{"formula": "LiAg3ZnAl", "sg": "I4/mmm", "xc": "r2SCAN", "net magnetization [μB per atom]": 0.00}
{"formula": "ordered Cu3Ta0.5Nb0.5Se4", "sg": "F-43m", "xc": "r2SCAN", "crystallographic density Dx [g cm⁻³]": 5.88, "formation energy with respect to competing phases [meV atom⁻¹]": 0, "cohesive energy per atom [eV atom⁻¹]": 4.23}
{"formula": "Zr2Al2C3", "sg": "R-3m", "xc": "r2SCAN", "bulk modulus B0 [GPa]": 194}
{"formula": "K2MgSiS4", "sg": "C2", "xc": "HSEsol", "theoretical VBM–CBM gap [eV]": 4.00}
{"formula": "cesium rubidium selenide CsRbSe3", "sg": "Cmc21", "xc": "r2SCAN", "atomic volume [Å³ per atom]": 36.6}
{"formula": "Be(OH)2", "sg": "C2", "xc": "r2SCAN+rVV10", "atomic volume [Å³ per atom]": 6.9, "experiment": "Be(OH)2 (P212121): volume = 7.38 Å³/atom (diffraction)"}
{"formula": "Ce2CdN2Se2", "sg": "P42/nmc", "xc": "HSE06", "theoretical minimum vertical gap between the valence and conduction bands [eV]": 1.92}
{"formula": "cesium silver chloride Cs2AgCl4", "sg": "Cmce", "xc": "HSEsol", "maximum local magnetic moment [μB]": 0.39, "net magnetization [T]": 0.00}
{"formula": "CsFePdF6", "sg": "F-43m", "xc": "r2SCAN+U", "crystallographic density Dx [g cm⁻³]": 4.70, "formation energy with respect to competing phases [meV atom⁻¹]": 63, "experiment": "CsFePdF6 (cubic, Fd-3m): density = 4.51 g/cm³ (X-ray)"}
{"formula": "YFe(BO3)2", "sg": "P-31c", "xc": "r2SCAN+U", "net magnetization [μB per atom]": 0.00}
{"formula": "intermetallic Li4In", "sg": "R-3m", "xc": "r2SCAN", "net magnetization [μB per atom]": 0.00}
{"formula": "K3PdP2I", "sg": "Cmmm", "xc": "r2SCAN+rVV10", "net magnetization [μB per atom]": 0.00}
{"formula": "manganese oxide MnO", "sg": "P63/mmc", "xc": "r2SCAN", "atomic volume [Å³ per atom]": 10.8, "experiment": "MnO (Fm-3m): volume = 10.97 Å³/atom (diffraction)"}
{"formula": "dolomite-type BaTi(BO3)2", "xc": "r2SCANh", "theoretical VBM–CBM gap [eV]": 3.89}
{"formula": "intermetallic SrIr2", "sg": "Fd-3m", "xc": "r2SCAN", "bulk modulus B0 [GPa]": 160, "experiment": "bulk modulus = 148.7 GPa (cubic Laves phase C15 (MgCu2 type))"}
{"formula": "CmWO3N", "sg": "P-1", "xc": "r2SCAN+rVV10", "maximum local magnetic moment [μB]": 6.43, "net magnetization [T]": 0.00, "FM stabilisation energy against the most favourable competing order [meV per magnetic atom]": -9}
{"formula": "LuOF", "sg": "P4/nmm", "xc": "PBE", "formation energy per atom [eV atom⁻¹]": -3.69}
{"formula": "defect chalcopyrite HgIn2Te4", "xc": "PBE", "formation energy per atom [eV atom⁻¹]": -0.30}
{"formula": "thallium chromium selenide TlCrSe2", "sg": "P63/mmc", "xc": "BEEF-vdW", "remark": "the magnetic order is undecided", "maximum local magnetic moment [μB]": 3.02, "net magnetization [T]": 0.35, "absolute spin polarisation at the Fermi level [%]": 83, "FM stabilisation energy against the most favourable competing order [meV per magnetic atom]": 7}
{"formula": "strontium beryllium nitride SrBeN3", "sg": "P4/mbm", "xc": "PBE", "formation energy per atom [eV atom⁻¹]": -0.63}
{"formula": "PaBO4", "sg": "I41/a", "xc": "HSE06", "theoretical minimum vertical gap between the valence and conduction bands [eV]": 3.98}
{"formula": "Cs3CoO3(O2)", "sg": "C2/m", "xc": "r2SCAN+U", "crystallographic density Dx [g cm⁻³]": 3.98, "formation energy with respect to competing phases [meV atom⁻¹]": 74}
{"formula": "thulium silver telluride TmAgTe2", "sg": "R-3m", "case": "element: Ag", "xc": "PBEsol, harmonic", "minimum PBEsol ω_opt at Γ (< 0 if imaginary) [cm-1]": 49, "GGA-PBEsol frequency of the top Gamma-point phonon excluding the LO shift [cm-1]": 131, "lowest cell-doubling zone-boundary phonon frequency from PBEsol (imaginary frequencies given as negative) [cm-1]": -40, "largest imaginary phonon frequency from PBEsol (shown as negative, 0 if none) [cm-1]": -40, "maximum phonon frequency (PBEsol) [cm-1]": 153}
{"formula": "thallium actinium selenide TlAcSe2", "sg": "P63/mmc", "xc": "r2SCANh", "formation energy per atom [eV atom⁻¹]": -1.71}